crystal, space group, case, measured, functional, calculated E_g (direct) [eV]
GaAl3AsSb3, Amm2, at 2 GPa, -, HSE, 0.593
3C-aluminium nitride, -, +2.25% shear strain between [110] and [001], "AlN (F-43m): smallest direct gap = 5.93 eV (film, spectroscopic ellipsometry)", GW (G₀W₀@r2SCAN), 6.077
STeZn2, "R3m, No. 160", +1.8% shear strain between [0001] and [1-100], -, DD-r2SCANH, 1.563
AlAsInSb, "Pmm2, No. 25", -2.4% biaxial strain in the (100) plane, -, GW (G₀W₀@HSE06), 1.266
Al5As3InP3, "P3m1, No. 156", -, -, HSE, 2.033
BaNb2O8Ti, "P-3m1, No. 164", -3% uniaxial strain along [11-20], -, HSE, 4.497
scheelite scandium orthovanadate, -, -1.5% biaxial strain in the (001) plane, "unstrained ScVO4 (I41/amd): optical gap = 3.49 eV (77 K, lowest band of the luminescence excitation spectrum)", GW (G₀W₀@r2SCAN), 4.147
MgWO4 (magnesium wolframate), "Cmcm, No. 63", -, "MgWO4 (wolframite, monoclinic, P2/c): band gap = 4.06 eV", r²SCAN, 5.238
Ag2Se3Ti, "Imm2, No. 44", -, -, HSE, 1.951
MgO2Zn, "P3m1, No. 156", +1.5% uniaxial strain along [0001], "MgO2Zn (alloy, P63mc): band gap = 4.5 eV (film)", HSE, 3.477
CuVO3, Cm, -, -, HSE, 2.163
CdTiO3, R3c, -, "CdTiO3 (Pnma): band gap = 2.8 eV (powder, diffuse reflectance)", HSE, 3.943